{"compound": "Sc2YLaO6", "space_group": "I-42m", "system": "(110) in-plane biaxial strain of +1.5%", "method": "MACE-MPA-0 (machine-learned potential)", "atomic volume [Å³ per atom]": 13.3}
{"compound": "Mn10PrSi2", "space_group": "P4/nmm", "method": "DFT (PBE)", "atomic volume [Å³ per atom]": 13.1}
{"compound": "AlBNP", "space_group": "P-6m2", "method": "PET-OMat-S+D3(BJ) (machine-learned potential)", "atomic volume [Å³ per atom]": 14.3}
{"compound": "FeMn2O3", "space_group": "P-3m1", "method": "DFT (PBE)", "atomic volume [Å³ per atom]": 10.6}
{"compound": "CdZnSe2", "space_group": "P3m1", "method": "r2SCAN+D3(BJ)", "atomic volume [Å³ per atom]": 25.2}
{"compound": "NiBaS2", "space_group": "P4/nmm", "method": "WC", "atomic volume [Å³ per atom]": 20.8, "observed": "volume = 21.82 Å³/atom (diffraction)"}
{"compound": "CdS", "space_group": "P63/mmc", "system": "+2% uniaxial strain along [11-20]", "method": "DFT (PBEsol)", "atomic volume [Å³ per atom]": 20.2, "observed": "unstrained CdS (F-43m): volume = 24.81 Å³/atom (diffraction)"}
{"compound": "SnSi2O6", "space_group": "C2", "system": "at 3 GPa", "method": "r2SCAN meta-GGA", "atomic volume [Å³ per atom]": 13.0}